Computed values

[PBE+D3(BJ)] HfWS2Se2 (P3m1): calculated density = 7.888 g cm⁻³, mean NN distance = 2.519 angstrom, lattice parameter a = 3.385 angstrom, cell parameter along the c axis = 12.40 angstrom, mean bond length between the Hf site and its 6 nearest neighbours = 2.573 angstrom
[PBEsol] ordered BaZr0.5Ti0.5O3 (P4/mmm), P4mm symmetry prior to optimization: calculated density = 6.170 g cm⁻³, mean NN distance = 2.175 angstrom, lattice parameter a = 4.105 angstrom, cell parameter along the c axis = 8.139 angstrom, d_min(Ti–any atom) = 1.940 angstrom
[PBEsol] tetrataenite (FeNi): calculated density = 8.824 g cm⁻³, mean NN distance = 2.473 angstrom, lattice parameter a = 2.473 angstrom, cell parameter along the c axis = 3.525 angstrom, d_min(Ni–any atom) = 2.473 angstrom; vs experiment: a = 2.533, c = 3.582 Å (diffraction); FeNi (tetrataenite, P4/mmm): density 8.275 g/cm³ (calculated from cell)
[PBE] YVZr2 (P3m1): calculated density = 5.787 g cm⁻³, mean NN distance = 2.982 angstrom, lattice parameter a = 3.291 angstrom, cell parameter along the c axis = 29.57 angstrom, mean bond length between the V site and its 12 nearest neighbours = 3.065 angstrom
[r2SCAN] TaV4Si3 (I4/mcm): calculated density = 7.136 g cm⁻³, mean NN distance = 2.459 angstrom, lattice parameter a = 9.460 angstrom, cell parameter along the c axis = 4.878 angstrom, mean bond length between the Ta site and its 6 nearest neighbours = 2.558 angstrom
[PBEsol] Cr3Fe3Ge2 (Amm2): calculated density = 8.378 g cm⁻³, mean NN distance = 2.474 angstrom, lattice parameter a = 4.139 angstrom, b-axis lattice constant = 5.020 angstrom, cell parameter along the c axis = 8.944 angstrom, mean bond length between the Ge site and its 12 nearest neighbours = 2.556 angstrom
[rev-vdW-DF2] SnPbO2 (P4/nmm): calculated density = 7.696 g cm⁻³, mean NN distance = 2.279 angstrom, lattice parameter a = 3.928 angstrom, cell parameter along the c axis = 10.01 angstrom, mean bond length between the Pb site and its 4 nearest neighbours = 2.321 angstrom
[PBEsol] ordered PbZr0.5Ti0.5O3 (P4/mmm): calculated density = 8.205 g cm⁻³, mean NN distance = 2.140 angstrom, lattice parameter a = 4.048 angstrom, cell parameter along the c axis = 8.020 angstrom, mean bond length between the Zr site and its 6 nearest neighbours = 2.050 angstrom
[PBE] Ni3Cu3Si2 (R-3m): calculated density = 7.690 g cm⁻³, mean NN distance = 2.428 angstrom, lattice parameter a = 3.995 angstrom, cell parameter along the c axis = 19.82 angstrom, mean bond length between the Si site and its 14 nearest neighbours = 2.621 angstrom
[PBEsol] Al2Cu (I4/mcm), at 9 gigapascals: calculated density = 4.822 g cm⁻³, mean NN distance = 2.451 angstrom, d_min(Cu–any atom) = 2.341 angstrom; vs experiment: Al2Cu (θ, I4/mcm) at ambient pressure: density 4.36 g/cm³
[PBEsol] zinc blende Si0.5Ge0.5, +1.6% isotropic strain within the (110) plane: calculated density = 3.841 g cm⁻³, mean NN distance = 2.409 angstrom, shortest Ge nearest-neighbour distance = 2.409 angstrom, maximum first-shell Ge–neighbour separation r_max = 2.428 angstrom, strain perpendicular to the (110) plane = -0.687 %
[PBEsol] Pd3AgAuIn (P3m1): calculated density = 12.68 g cm⁻³, mean NN distance = 2.736 angstrom, lattice parameter a = 4.500 angstrom, cell parameter along the c axis = 5.518 angstrom, mean bond length between the Au site and its 14 nearest neighbours = 2.937 angstrom
[PBEsol] NbCrCN (P3m1): calculated density = 7.441 g cm⁻³, mean NN distance = 2.085 angstrom, lattice parameter a = 2.836 angstrom, cell parameter along the c axis = 5.476 angstrom, mean bond length between the Cr site and its 6 nearest neighbours = 2.054 angstrom
[PBE] Pt3Ag3SnSb (Pmm2): calculated density = 13.11 g cm⁻³, mean NN distance = 2.832 angstrom, lattice parameter a = 4.736 angstrom, b-axis lattice constant = 5.838 angstrom, cell parameter along the c axis = 5.263 angstrom, mean bond length between the Ag site and its 12 nearest neighbours = 2.967 angstrom
[PBEsol] Pb2HgSTe2 (P3m1): calculated density = 6.595 g cm⁻³, mean NN distance = 2.827 angstrom, lattice parameter a = 4.543 angstrom, cell parameter along the c axis = 12.71 angstrom, mean bond length between the Pb site and its 4 nearest neighbours = 3.019 angstrom
[r2SCAN] ordered MgS0.5Te0.5 (P4/mmm): calculated density = 3.903 g cm⁻³, mean NN distance = 2.793 angstrom, lattice parameter a = 3.983 angstrom, cell parameter along the c axis = 5.586 angstrom, mean bond length between the Mg site and its 6 nearest neighbours = 2.808 angstrom